Calculated properties

FeAsS (#14), +6.75% shear strain between [100] and [010] by GGA-PBEsol (remark: doubtful) -> hole effective mass (harmonic mean over directions) 1.575 m₀
thortveitite-type Zn$_2$P$_2$O$_7$ by LDA -> average volume per atom 10 Å3/atom [measured: Zn2P2O7 (C2/c): volume = 11.02 Å³/atom (350 K, diffraction)]
BiSbS$_3$ (#160), -3% uniaxial strain along [1-100] by PBE+D3(BJ) -> ⟨ε$_⊥$⟩ 1.004 %
Mn$_2$Cr$_2$O$_7$ (#43) by PBE+U -> maximum atom-resolved spin moment 4.100 Bohr magnetons
HfSSe (#160) by GGA-PBEsol -> average volume per atom 23 Å3/atom
Ni$_4$Co$_2$FeMn (#25) by rSCAN (remark: doubtful: it includes the strain energy of another functional's geometry) -> formation enthalpy -0.1 eV/atom
NbGe3 (Pm-3n) by PET-OMat-S (machine-learned potential) -> frequency of the lowest Γ-point optical mode (negative values denote imaginary frequencies) 65.15 cm^-1
PtZrS$_4$, two-dimensional (2D) nanosheet, +1% uniaxial strain in its plane, at right angles to a shortest lattice vector by GFN1-xTB (tight binding) -> frequency of the lowest Γ-point optical mode (negative values denote imaginary frequencies) 16.17 cm^-1
CuPt-ordered GaCuS$_2$ by PET-OMat-S (machine-learned potential) -> average volume per atom 18 Å3/atom [measured: GaCuS2 (I-42d): volume = 18.72 Å³/atom (diffraction)]
TaC (P63mc), on the lattice of TaN by GGA-PBE -> DOS near E$_F$ (about ±0.2 eV) 0.735 states/eV per atom, average band velocity magnitude at E$_F$ 3.959 10⁵ m/s
Al$_2$NiTa (#119), -4.5% uniaxial strain along [001] by SCAN -> DOS near E$_F$ (about ±0.2 eV) 0.727 states/eV per atom, average band velocity magnitude at E$_F$ 3.237 10⁵ m/s
NbTeF2 (P4/mmm) by GGA-PBE (remark: doubtful; without LO-TO splitting) -> top zone-centre optical mode 471 cm^-1